DFT results

formula & space group & case & theory & remark & calculated smallest direct gap [eV] & experimental value \\
\hline
Sr5S4Se & C2/m & (100) surface, 12.3 Å film & TM & - & 0.925 & - \\
HfBa$_2$S$_2$Se$_2$ & I4/mmm & - & HSE06 & - & 1.444 & - \\
Al$_2$Mg$_2$Se$_5$ & P$\bar{3}$m1 & 2D sheet, 2 layers & HSE06+D3 & - & 2.247 & - \\
Ga$_5$NPAs$_3$(100) & Imm2 & 7.6 Å film & HSE06 & - & 0.875 & - \\
Mg$_2$C$_3$ & C2/m & - & N12 & - & 2.323 & - \\
TiSrN$_2$(100) & P4/nmm & 9.6 Å film & HSE12+SOC & - & 2.920 & bulk TiSrN2 (P4/nmm): band gap = 1.63 eV (polycrystal, optical absorption edge) \\
SnSc$_2$MgO$_6$(10$\bar{1}$0) & P$\bar{3}$m1 & 5.8 Å film & r2SCAN+D3(BJ)-ATM & - & 2.077 & - \\
In$_2$Ca$_2$S$_5$ & P$\bar{3}$m1 & 2D sheet, 2 layers & mTASK & - & 2.394 & - \\
CaLiAs(001) & Pnma & 15.7 Å film & HSE06 & - & 1.252 & - \\
monoclinic Y$_2$O$_3$(001) & C2/m & 14.0 Å film & HISS & - & 2.393 & bulk Y2O3 (Ia-3): band gap = 5.6 eV (approximate value) \\
lithium aluminum selenide (LiAlSe₂) & #122 & - & LDA & - & 2.811 & LiAlSe2 (Pna21): band gap = 3.6 eV (powder, optical band gap) \\
SnHgS(11$\bar{2}$0) & P3m1 & 3.9 Å film & PBEsol & - & 1.203 & - \\
TiHf$_2$SiC$_4$(11$\bar{2}$0) & P3m1 & 6.8 Å film & optB88-vdW & - & 0.747 & - \\
Hf4ZrSe10 & C2/m & - & HISS & - & 1.853 & - \\
ThCl$_4$(100) & I4$_1$/a & 6.4 Å film & r2SCAN & doubtful: the cells may differ in a second way, such as a distortion that only some of them made, so their differences needn't come from the stated change & 4.695 & - \\
CdAlSbSe & R3m & (11-20) surface, 10.8 Å film & HSE12s & - & 1.891 & - \\
Cd3ZnS4 & R3m & (11-20) surface, 10.1 Å film & HISS & - & 3.151 & - \\
In2Ti2O7 & C2/m & (110) surface, 15.6 Å film & HSE06 & - & 4.595 & - \\
SnPbS$_2$(010) & C2/m & 4.1 Å film & HSE06 & - & 2.285 & - \\
CdCN$_2$ & R$\bar{3}$m & - & HSE06 & - & 3.699 & - \\
TaCaNO₂ (100) & I4/mcm & t_film = 5.4 Å & HSEsol & - & 3.641 & bulk TaCaNO2 (perovskite, Pnma): optical gap = 2.4 eV (powder, from absorption onset wavelength, diffuse reflectance) \\
Ba$_5$P$_4$(001) & Cmce & 16.7 Å film & HSE06 & - & 1.297 & - \\
cubic Fr$_2$NaAsBr$_6$ & Fm$\bar{3}$m & (110) surface, 11.7 Å thick film & PBEsol & - & 2.279 & - \\
LuFrS$_2$ & - & (11$\bar{2}$0)-cut slab, about 8 Å thick (on the ordered crystal's own axes), with Rb for the outermost Fr & r2SCAN & - & 2.814 & - \\